Calculated properties

Compound	Space group	System	Functional	Remark	Result	lab value
Hg2ClBr3	-	sheet	PBE	doubtful	lattice parameter a 4.894 Å; average Hg-site bond length (6 nearest neighbors) 3.036 Å	-
AlTaS4	Cmmm, orthorhombic	-	PBEsol	-	maximum first-shell bond length around sulfur 2.533 Å	-
Ag2PbO2	C2/c	-2% uniaxial strain along [100]	PET-MAD-S 1.6 (machine-learned potential)	-	volume 17.6 Å³ per atom	unstrained Ag2PbO2 (C2/c): volume = 17.34 Å³/atom (diffraction)
Li3BiTe4	I-42m, tetragonal	-	PBE	-	volume 33.4 Å³ per atom	-
W3VS8	Pmm2	-	r2SCAN	doubtful: it includes the strain energy of another functional's geometry	E_form -0.93 eV per atom	-
TiOCl	-	2D form	LDA	-	E_vac − EF 5.39 eV	-
Ta2CrN3	P-6	-	PET-OMat-S (machine-learned potential)	without LO-TO splitting	highest-frequency Γ mode without LO–TO splitting 653 cm⁻¹	-
Cd2PCl	P3m1, trigonal	-	PET-OMat-S (machine-learned potential)	-	volume 29.5 Å³ per atom	-
MoSSe	P-3m1, trigonal	biaxial ε∥ = -4.5%, (0001) plane	HSE06@PBE	-	theoretical Eg 1.19 eV	MoSSe (P3m1): band gap = 1.96 eV (film, 1 layer, 13 K, scanning tunnelling spectroscopy)
LaSc2RuO6	R3	-	PBE	-	largest atomic spin magnetic moment 0.779 μ_B	-
LaInOTe	R3m	-	PBEsol	-	average electron effective mass 0.37 m_0	-
ordered Hg0.5Mg0.5S	P3m1, trigonal	-	GW (G₀W₀@PBE)	-	theoretical direct gap Eg,dir 1.540 eV	-